First-principles data

* orthorhombic La2Ir2Ni [Immm]: HSE03 calculated band gap 0.00 eV
* orthorhombic Sr2SnO4 [Cmce], at 2.5 GPa: r²SCANh+SOC volume 14.5 Å³/atom
* Fr2NbSeCl5 [I4mm], +3% uniaxial strain along [001]: LDA+SOC calculated band gap 1.47 eV
* orthorhombic Ag2ZnGeS2Te2 [Fmm2]: HSE06 calculated smallest direct gap 0.393 eV
* tetragonal CsLiCdTe2 [I-4m2]: LDA volume 30.4 Å³/atom
* trigonal GeHf2C3 [P3m1]: PBEsol lowest optical phonon at the zone centre (negative if imaginary) 32.65 cm⁻¹
* tetragonal Ba2P [I41/amd]: r2SCAN (remark: doubtful) resistivity from phonons at 300 K (in the basal plane) 90.24 μΩ cm, resistivity from phonons at 300 K (along c) 126.3 μΩ cm, electron-phonon coupling constant λ 0.306, electrons' mean free path at 300 K 4.497 nm
* monoclinic Sr2Li2HfSe5 [C2/m]: PET-MAD-S 1.6 (machine-learned potential) bulk modulus 41 GPa
* trigonal Li2ScO2F [P-3m1]: PET-OMAD-S (machine-learned potential) lowest optical phonon at the zone centre (negative if imaginary) 123.6 cm⁻¹
* monoclinic Sr2V2O7 [C2/m]: r2SCAN mean distance from Sr to its 6 nearest neighbours 2.510 Å
* tetragonal BeZn4S5 [I-4m2]: PET-MAD-S 1.6 (machine-learned potential) bulk modulus 79 GPa
* Zr2CrFe3 [R-3m]: PET-OMat-S (machine-learned potential) (remark: not the ground state; without LO-TO splitting) highest zone-center phonon frequency 321 cm-1
* orthorhombic Pd8CuAu [Cmmm]: WC (remark: doubtful: it includes the strain energy of another functional's geometry) energy of mixing from Pd4Cu and Pd4Au in the I4/mmm structure -1.163 meV/atom
* tetragonal FeCu2Ga4 [I4/mmm], -2% biaxial strain in the (100) plane: SG4 density of states within about 0.2 eV of the Fermi level 0.484 states/eV per atom, energy relative to the unstrained cell 9.444 meV/atom, mean in-plane stress, positive in tension -5.564 GPa
* monoclinic Ba3Mg2ZnCu6 [C2/m]: r2SCAN density of states within about 0.4 eV of the Fermi level 0.495 states/eV per atom, energy of mixing from BaMgCu2 and BaZnCu2 in the R-3m structure 3.400 meV/atom
* monoclinic MgGeSb2O8 [C2/m]: vdW-DF2 volume 13.5 Å³/atom
* CdI2-type GeI2 [P-3m1]: LDA calculated band gap 1.81 eV; vs expt.: band gap = 2.59 eV (optical measurement)
* Mg6Tl2N [Fm-3m]: rev-vdW-DF2 formation energy -0.26 eV/atom
* cubic NbCo2 [Fd-3m]: HSE12s volume 12.4 Å³/atom; vs expt.: volume = 12.95 Å³/atom (diffraction)
* tetragonal Fe3Pt2Ni [P4/mmm]: PET-OMat-S (machine-learned potential) highest zone-centre vibration of the computed cell 255.3 cm⁻¹
* tetragonal Au4Si [I-42m], -4.5% uniaxial strain along [110]: optB88-vdW volume 18.4 Å³/atom
* monoclinic Mg2ZnO3 [Cc]: r²SCAN+D4 calculated band gap 3.02 eV
* WRu3 [P63/mmc]: r²SCAN+rVV10 calculated band gap 0.00 eV
* Ni2In-type Mg2Si: r2SCAN formation energy 0.18 eV/atom; vs expt.: Mg2Si (Fm-3m): formation enthalpy = -67 kJ/mol